Simulation summary

We ran PET-OMat-S (machine-learned potential) on anatase TiO2 (I41/amd) (-3% biaxial strain in the (001) plane) and found that its volume is 12 Å³/atom. As measured, unstrained TiO2 (I41/amd) has a volume of 11.37 Å³/atom (298 K, diffraction).